According to PET-MAD-S 1.6 (machine-learned potential), A15 Mo3Ga has a volume of 15.1 Å³/atom. As measured, it has a volume of 15.06 Å³/atom (40 K, diffraction).